ScSbS$_2$ (P1, #1) was studied in PET-MAD-S 1.6 (machine-learned potential) (remark: doubtful), where its bulk elastic modulus equals 34 GPa.
NbAg$_3$Se$_2$Te$_2$ (Cmm2, #35) was studied in rSCAN, where its theoretical band gap equals 1.22 eV.
Within HSE06 hybrid DFT, Al$_2$AuTi (P4/mmm, #123) (remark: without LO-TO splitting) is found to have a top zone-centre optical mode of 353 cm-1.
Within HSE12, Y2PdTe (R3m) is found to have a volume of 27.3 Å^3/atom.
TaLaSr$_2$O$_6$ (R$\bar{3}$, #148) was studied in GAM, where its volume equals 15.7 Å^3/atom.
V$_4$WMo (F$\bar{4}$3m, #216) was studied in DFT (PBEsol), where its mean density of states in a window of roughly ±0.2 eV centred on E$_F$ equals 0.578 states/eV per atom, its Hill-averaged shear modulus G$_H$ equals 90.62 GPa, its polycrystalline Young's modulus (Hill) equals 241.5 GPa, its stiffness matrix element C11 equals 368.2 GPa, its stiffness matrix element C12 equals 175.8 GPa and its stiffness matrix element C44 equals 87.06 GPa.
KMgPCl6 (P312) (+3.6% biaxial strain in the (10-10) plane) was studied in PBEsol0, where its theoretical minimum direct band gap equals 4.894 eV.
Within DFT-LDA, HfSi5C6 (R3) is found to have a theoretical band gap of 1.13 eV.
Within DFT (PBEsol), ZnBe$_3$S$_2$Se$_2$ (R3m, #160) is found to have a bulk elastic modulus of 81 GPa.
RbK4CuO2Te (P4/mmm, no. 123) (in the unit cell of RbK4CuO2Se) was studied in PBEsol+D3(BJ), where its theoretical band gap equals 1.19 eV.
Within r2SCAN meta-GGA, Ag$_3$LiCs$_2$F$_6$ (C2, #5) is found to have a density of 5.573 g/cm^3, an average nearest-neighbor distance of 2.266 Å, a unit-cell edge length a of 6.036 Å, a b lattice parameter of 11.63 Å, a lattice constant c of 6.096 Å and an angle β between the conventional lattice vectors a and c of 98.46 degrees.
Within SCAN, GaSeF (P21/m) (remark: doubtful: it includes the strain energy of another functional's geometry) is found to have a ΔE$_f$ of -1.42 eV atom⁻¹.
Within DFT (PBEsol), RuSi (Pnma) (remark: without LO-TO splitting) is found to have a top zone-centre optical mode of 435 cm-1.
AlInNa$_2$Se$_3$S (P1, #1) was studied in PET-OMAD-S (machine-learned potential), where its bulk elastic modulus equals 26 GPa.
Within r2SCAN meta-GGA, ZnSnPb$_2$Se$_4$ (Pm, #6) (remark: doubtful) is found to have a directionally averaged hole effective mass (harmonic mean) of 0.550 mₑ.
Within DFT-LDA, Mg$_4$SeTe$_3$ (I$\bar{4}$2m, #121) (-0.8% (001) biaxial strain) is found to have an energy difference ΔE with respect to the unstrained lattice of 0.527 meV per atom and an average in-plane normal stress (+ tensile, − compressive) of -0.300 GPa.
dicalcium cuprate (Ca$_2$CuO$_3$) (Immm, #71) (+1.5% [001] uniaxial strain) was studied in HSE06 hybrid DFT, where its theoretical band gap equals 0.00 eV. As measured, unstrained Ca2CuO3 (Immm) has a band gap of 1.7 eV (electron spectroscopy).
Within r²SCAN+SOC, CuTa (Pnma, #62) (using the TaIr cell parameters) (remark: doubtful: it relaxed to a cell whose proportions differ from the given one's by over 8%) is found to have a mean density of states in a window of roughly ±0.2 eV centred on E$_F$ of 0.624 states/eV per atom.
Within r2SCAN meta-GGA, Zn$_2$BeMgTe$_4$ (R3m, #160) (remark: without LO-TO splitting) is found to have a top zone-centre optical mode of 466 cm-1.
Within PET-OMat-S (machine-learned potential), Pd$_2$CoAgAs$_2$ (P$\bar{4}$m2, #115) (remark: doubtful: the cell is unstable against strain in DFT) is found to have a stiffness matrix element C11 of 137.1 GPa, a stiffness matrix element C12 of 115.3 GPa, a stiffness matrix element C13 of 106.7 GPa, a stiffness matrix element C33 of 212.6 GPa and a stiffness matrix element C44 of -49.63 GPa.
Within PET-OMat-S (machine-learned potential), AuFeMnC (P2/m, #10) is found to have a volume of 11.8 Å^3/atom.
B3NP2 (Imm2) was studied in DFT (PBEsol) (remark: doubtful), where its mean high-frequency relative permittivity equals 8.636, its direction-averaged lattice contribution to the thermal conductivity at 300 K equals 123.2 W/m-K, its direction-averaged lattice contribution to the thermal conductivity at 300 K with every element isotopically pure equals 129.9 W/m-K and its direction-averaged n(0) equals 2.939.
Within HSE06+D3(BJ), monoclinic GaTe (C2/m) is found to have a theoretical band gap of 1.67 eV. Experiment gives it a band gap of 1.66 eV (298 K).
Within PBEsol+DMFT, 3R-molybdenum diselenide (-2% [11$\bar{2}$0] uniaxial strain) is found to have a highest long-lived on-site d-electron moment in the paramagnetic (PM) phase of 0.066 μB and a max. instantaneous d moment of 1.746 μB.
ZnPd$_5$Nb (P4/mmm, #123) was studied in TPSS, where its mean density of states in a window of roughly ±0.2 eV centred on E$_F$ equals 0.200 states/eV per atom.
Within PET-OMAD-S (machine-learned potential), Pb$_4$CaS$_5$ (Immm, #71) (remark: without LO-TO splitting) is found to have a top zone-centre optical mode of 235 cm-1.
AlGa$_2$Y$_2$Sb$_5$ (R3m, #160) was studied in DFT (PBEsol), where its effective mass of electrons equals 0.06 mₑ.
Within HSE06 hybrid DFT, Ni$_2$LaBaAs$_2$ (P$\bar{3}$m1, #164) (remark: doubtful: it includes the strain energy of another functional's geometry) is found to have a ΔE$_f$ of -1.04 eV atom⁻¹.
Sc2SnP (R-3m) was studied in DFT-LDA, where its mean density of states in a window of roughly ±0.2 eV centred on E$_F$ equals 0.353 states/eV per atom and its average electron speed at the Fermi level equals 5.082 10⁵ m/s.
W$_3$Si$_2$ (P4/mbm, #127) was studied in HSE06 hybrid DFT, where its ΔE$_f$ equals 0.04 eV atom⁻¹.
Within HSE06 hybrid DFT, Nb$_3$B$_4$ (Immm, #71) (remark: without LO-TO splitting) is found to have a top zone-centre optical mode of 775 cm-1.
Within TPSS, CuPt$_3$ (P4/mmm, #123) is found to have a volume of 14.4 Å^3/atom.